First-principles data

orthorhombic TiPd martensite was studied in HISS, where its volume per atom equals 15.3 Å^3/atom. Measurements on TiPd (Pm-3m) find a volume of 16.08 Å³/atom (diffraction).
Within r2SCAN, NaRa2O6Cl (Fm-3m) is found to have a lowest zone-center optical phonon frequency (negative if imaginary) of 98.91 cm⁻¹, an average electronic part of the relative permittivity of 3.667, a polarization-averaged long-wavelength refractive index of 1.915 and an extraordinary minus ordinary refractive index of 0.000.
Y3Sc2InN6 (P4/mmm) was studied in LDA (remark: doubtful: it includes the strain energy of another functional's geometry), where its formation energy per atom equals -1.81 eV per atom.
Within r2SCAN+rVV10, FrRbKH3 (C2/m) is found to have a hole effective mass mh* harmonically averaged over directions of 0.822 mₑ and a ΔE_mix vs. P-3m1 FrK2H3 and P-3m1 FrRb2H3 of 2.540 meV/atom.
ordered TaW0.5Mo0.5 (Fm-3m) was studied in HSE06, where its volume per atom equals 16.6 Å^3/atom.
ZnPbP2 (I-42d) (+3% equibiaxial strain in (001)) was studied in PET-OMat-S+D3(BJ) (machine-learned potential), where its lowest zone-center optical phonon frequency (negative if imaginary) equals 60.28 cm⁻¹.
Within PET-MAD-S 1.6 (machine-learned potential), BaCu2Al (R-3m) (remark: without LO-TO splitting) is found to have a highest phonon wavenumber at q = 0 (without LO–TO splitting) of 304 cm⁻¹.
Within r2SCAN, TaMo5 (Cmmm) is found to have a formation energy per atom of -0.09 eV per atom.
HfTiMoPd (F-43m) was studied in MS1, where its formation energy per atom equals -0.46 eV per atom.
RbCdIrBr6 (P312) was studied in HISS (remark: doubtful), where its electron effective mass m* equals 4.04 mₑ.
Within MACE-MPA-0+D3(BJ) (machine-learned potential), thortveitite-type Sc2Ge2O7 (C2/m) (+1.5% biaxial strain in the (100) plane, other dimensions held) (remark: without LO-TO splitting) is found to have a highest phonon wavenumber at q = 0 (without LO–TO splitting) of 919 cm⁻¹.
Within PBEsol, ordered Sr0.25Ca0.75AuP (C2/m) is found to have a polycrystalline shear modulus in the Voigt-Reuss-Hill approximation of 38.11 GPa, an aggregate Young's modulus Y (VRH) of 97.88 GPa, a largest normal-mode wavenumber at the simulation cell's Brillouin-zone center of 326.4 cm⁻¹, a ΔE_mix vs. P63/mmc SrAuP and P63/mmc CaAuP of 4.365 meV/atom, a Poisson's ratio from the Hill-averaged bulk and shear moduli of 0.284 and an aggregate compressional wave velocity VP of 4.121 km s⁻¹.
Within MACE-MPA-0 (machine-learned potential), LaAu2Ge2 (I4/mmm) (remark: without LO-TO splitting) is found to have a highest phonon wavenumber at q = 0 (without LO–TO splitting) of 234 cm⁻¹.
Within r2SCAN, NaLiTeO4 (I-4) (uniaxial strain ∥ [110]: +0.8%) (remark: without LO-TO splitting) is found to have a highest phonon wavenumber at q = 0 (without LO–TO splitting) of 796 cm⁻¹.
ordered In0.8Al0.2N (I-4m2) was studied in GW (G0W0 from r2SCAN), where its calculated band gap Eg equals 0.62 eV.
FeTiF6 (P-1) was studied in HSE06 (remark: not the ground state; doubtful), where its calculated band gap Eg equals 1.54 eV.
Mg6SnS8 (Fm-3m) was studied in RS-DDH, where its calculated band gap Eg equals 2.77 eV.
Sr2CN2F2 (P-3m1) was studied in PBEsol, where its static εr equals 7.1.
PtRu3 (Pm-3m) was studied in PBEsol, where its room-temperature resistivity equals 8.2 μΩ·cm.
ordered Cs0.5Rb0.5Al0.5In0.5O2 (P2/m) was studied in SevenNet-0 (machine-learned potential) (remark: without LO-TO splitting), where its highest phonon wavenumber at q = 0 (without LO–TO splitting) equals 485 cm⁻¹.
Sn4TeSeS6 (R3m) was studied in r2SCAN, where its electron effective mass m* equals 0.39 mₑ.
Within MACE-MPA-0 (machine-learned potential), K2CaCd2Te4 (C2/m) is found to have a bulk modulus K of 17 GPa.
Within HSE06, Al3P2As (P63mc) (remark: doubtful: it includes the strain energy of another functional's geometry) is found to have a formation energy per atom of -0.69 eV per atom.
Within r2SCAN, CaMgPt2Al (I-4m2) is found to have a lowest zone-center optical phonon frequency (negative if imaginary) of 96.00 cm⁻¹.